DFT results

1. CaCuRuGe2 (I-4m2): optB86b-vdW volume 17.7 Å³/atom
2. dhcp Pd (P63/mmc): DFT-LDA mean Fermi velocity 2.481 10⁵ m/s, energy relative to the fcc structure 13.19 meV/atom
3. In5AlNP5 (Cm): r2SCAN meta-GGA lattice constant a 20.91 Å, lattice constant b 4.011 Å, lattice constant c 6.961 Å, density 4.644 g/cm³, mean distance to the nearest neighbour 2.362 Å, β of the conventional cell 109.4 °
4. Rb4OCl2 (I4/mmm): DFT-LDA volume 31.0 Å³/atom
5. HfFe4Pd (F-43m), +2.25% shear, axes [110] and [001]: r2SCAN meta-GGA mean distance to the nearest neighbour 2.561 Å, shortest distance from Hf to its first shell of neighbours 2.836 Å, longest distance from Hf to its first shell of neighbours 3.020 Å
6. ZrAuAg2 (I4/mmm): HSE06 hybrid DFT energy of formation -0.13 eV/atom
7. Sc2Mn2Ni3Rh (Fmmm): HSE06 hybrid DFT (remark: doubtful: the cell isn't fully relaxed) energy of formation -0.60 eV/atom
8. NaCl-type ZnSe, (001)-plane biaxial strain: +3%: DFT (PBEsol) (remark: without LO-TO splitting) top optical phonon 134 cm-1; vs expt.: unstrained ZnSe (zinc blende, F-43m): highest zone-centre phonon 205 cm⁻¹ (powder, 300 K, Raman scattering)
9. Mg6NiPtPd4 (I4/mmm): MACE-MPA-0 (machine-learned potential) (remark: doubtful: it relaxed to a cell whose proportions differ from the given one's by over 8%) bulk modulus 93 GPa
10. full-Heusler TiFe2Ge: HSE06 hybrid DFT energy of formation -0.09 eV/atom
11. TiPtCu4 (F-43m), +1.5% shear, axes [110] and [001]: PET-OMat-S (machine-learned potential) (remark: without LO-TO splitting) top optical phonon 376 cm-1
12. Sr2AgCu (R3m): DFT (PBEsol) lowest optical phonon at the zone centre (negative if imaginary) 72.56 cm⁻¹, resistivity from phonons at 300 K (in the basal plane) 12.34 μΩ cm, resistivity from phonons at 300 K (along c) 12.87 μΩ cm, electron-phonon coupling constant λ 0.164, electrons' mean free path at 300 K 16.61 nm